First-principles data

compound	space group	theory	remark	calculated energy gap [eV]	experimental value
P3 Si1	Im-3m	PBEsol	-	0.00	-
PbSe2	I4/mcm	HSE06	-	0.13	-
Lu2ReTc3	P63/mmc	r2SCAN	-	0.00	-
PbICl	Pnma	an optimally tuned hybrid with spin-orbit coupling	-	3.27	-
Ag3 Br4 Li1	P-43m	r²SCAN+rVV10	-	2.13	-
ordered Na<sub>0.5</sub>Li<sub>0.5</sub>CuO<sub>2</sub>	P-1	HSE06	-	2.43	-
F6 Nb1 Tl1	R-3	HSE06	-	4.98	-
Cs2 S4 W1	P3m1	HSE06	-	2.76	-
Ga2 Ge2 Mg1 O8	P2<sub>1</sub>	r2SCAN	-	3.70	-
Mn3GeS4	Pm-3m	HSE06	-	0.35	-
half-Heusler FeTiTe	-	r2SCAN	-	1.28	-
ordered Mg<sub>0.25</sub>Zn<sub>0.75</sub>O	Pm-3m	evGW0	-	3.86	Mg0.25Zn0.75O (alloy, P63mc): band gap = 3.83 eV (film, optical absorption)
C2 N4 Th1	I4/mcm	HSE06	-	2.81	-
Ba2 Pt1 S3	Immm	HSE06	-	0.16	-
Hg1 Te1	P3<sub>2</sub>21	HSE06	-	1.05	Hg1 Te1 (F-43m): band gap = 0.0 eV (300 K)
Ge1 O6 Sb1 Y1	P312	HSE06	-	5.61	-
F1 S1 Sm1	P4/nmm	r2SCAN	4f levels left out	1.66	band gap = 2.53 eV (optical absorption edge)
CdBr2F8	P4/mcc	DD-RSH-CAM with spin-orbit coupling	-	6.93	-
Br2 I1 Tl3	Cmcm	HSE06	-	2.31	-
MgZnTi2O6	R3	HSE06	-	4.78	-
CrVO4-type InPO<sub>4</sub>	-	evGW0	-	5.73	band gap = 3.8 eV
Cu2 Mg1 Na2 Te3	P6<sub>3</sub>mc	HSE06	-	1.72	-
In1 N1 Sc2	P6<sub>3</sub>/mmc	r²SCAN+rVV10	-	0.00	-
Cu2 Hf1 Te4 Tl2	P4<sub>2</sub>/mcm	r²SCAN+rVV10	-	0.48	-